First-principles data

- NaVO2 [C2/m], +1% biaxial strain in the (001) plane: vdW-DF density of states within about 0.4 eV of the Fermi level 0.547 states/eV per atom, largest spin moment on one atom 1.629 μB; vs measured: unstrained NaVO2 (C2/m): ordered moment 0.98 μB (powder, for V)
- BiSbSe2Te, two-dimensional crystal: PBEsol ionization energy 5.71 eV
- gray antimony (Sb), (0001) in-plane biaxial strain of -2%: SCAN volume 29.4 Å³/atom; vs measured: unstrained Sb (R-3m): volume 30.20 Å³/atom (diffraction)
- kesterite Ag2ZnSiSe4: PBEsol bulk modulus 62 GPa
- WZ AlAs: RPBE volume 24.0 Å³/atom; vs measured: AlAs (F-43m): volume 22.67 Å³/atom (diffraction)
- orthorhombic SiO2 [Ima2], -2% uniaxial strain parallel to [100]: non-SCC DFTB (tight binding) energy relative to the unstrained cell 0.676 meV/atom, uniaxial stress, positive in tension -0.584 GPa
- ice VIII (H2O) [I4_1/amd]: LDA energy relative to the C2221 structure 24.15 meV/atom
- SnGeSeTe [Pm], at 1.5 GPa: GW (G₀W₀@PBE) computed band gap 0.19 eV
- monoclinic Mn2Ge2Se3Te [Pm], -1.6% uniaxial strain parallel to [100]: LDA net moment 1.18 μB/atom
- hexagonal RuBC [P6_3mc]: PBEsol (remark: doubtful: it includes the strain energy of another functional's geometry) energy of formation 0.25 eV/atom
- orthorhombic HfZr3O8 [Pmm2], (001) in-plane biaxial strain of +3%: PBE volume 12.1 Å³/atom
- WRe2S3Se3, sheet, +2% biaxial strain in its plane: PBE energy relative to the unstrained cell 9.647 meV/atom, mean in-plane stress, positive in tension 2.450 N/m
- trigonal Cd3HgS3Se [P3m1]: Stillinger-Weber (force field) bulk modulus 59 GPa
- L12 Fe3Ge: PBE energy of formation -0.08 eV/atom
- cubic Ti2C, (110) in-plane biaxial strain of +0.8%: GFN1-xTB (tight binding) energy relative to the unstrained cell 1.957 meV/atom, mean in-plane stress, positive in tension 2.514 GPa
- karrooite (MgTi2O5) [Cmcm], +3% biaxial strain in the (001) plane: GFN1-xTB (tight binding) computed band gap 1.69 eV; vs measured: unstrained MgTi2O5 (Cmcm): band gap 3.6 eV (298 K)
- nitratine (NaNO3) [R-3c], external pressure of 2 GPa: r²SCAN volume 11.4 Å³/atom; vs measured: NaNO3 (R-3c) at ambient pressure: volume 12.69 Å³/atom (diffraction)
- monoclinic Ba2SrTi3O9 [Cm], (001) in-plane biaxial strain of +1%: MACE-MPA-0+D3(BJ) (machine-learned potential) energy relative to the unstrained cell 2.372 meV/atom, mean in-plane stress, positive in tension 2.879 GPa
- monoclinic InGaAlN3 [Cc]: PBE0 computed band gap 3.43 eV
- rhombohedral Ru4Mn [R-3m], external pressure of 4.5 GPa: PBE net moment 0.23 μB/atom
- tetragonal Mn2CoAu [P4/mmm], shear strain of +3.6% between the [110] and [001] directions: PBEsol (remark: not the ground state) net moment 2.20 μB/atom
- TiO2 (anatase): MACE-MPA-0+D3(BJ) (machine-learned potential) (remark: without LO-TO splitting) top optical phonon 566 cm-1; vs measured: highest zone-centre phonon 639 cm⁻¹ (anatase, powder, Raman)
- trigonal MgCd2Te3 [P3m1], uniaxial strain ∥ [11-20]: +2.4%, transverse dimensions constant: PBE computed band gap 0.99 eV
- orthorhombic Ga2AlN3 [Immm], uniaxial strain ∥ [001]: +1%, transverse dimensions constant: optB88-vdW hole mass (harmonic mean over directions) 0.596 m_e
- Si2As3PO14 [P1], +2% biaxial strain in the (001) plane, other dimensions held: HSE06@PBE computed band gap 4.32 eV
- MoS2, two-dimensional crystal, uniaxial Δa/a_0 = -2%, with a the shortest lattice vector: GFN1-xTB (tight binding) energy relative to the unstrained cell 3.220 meV/atom, uniaxial stress, positive in tension -1.705 N/m
- trigonal CoZnO2 [P3m1], ordering with P3m1 symmetry, 17% of pairs unlike: PBE+U computed band gap 0.89 eV
- Ta3Nb3C2N4 [Cm]: PBEsol shortest distance from Nb to its first shell of neighbours 2.170 Å, longest distance from Nb to its first shell of neighbours 2.233 Å
- trigonal InGaNAs [P3m1]: PET-MAD-S 1.6 (machine-learned potential) bulk modulus 78 GPa
- WHfTe4, two-dimensional crystal, +1% in-plane biaxial strain: PBE (remark: without LO-TO splitting) top optical phonon 197 cm-1
- rhombohedral GaSc4N5 [R-3m]: HSE06 computed smallest direct gap 2.506 eV
- tetragonal Gd2CuO4 [I4/mmm]: PBEsol volume 12.5 Å³/atom; vs measured: volume 12.75 Å³/atom (diffraction)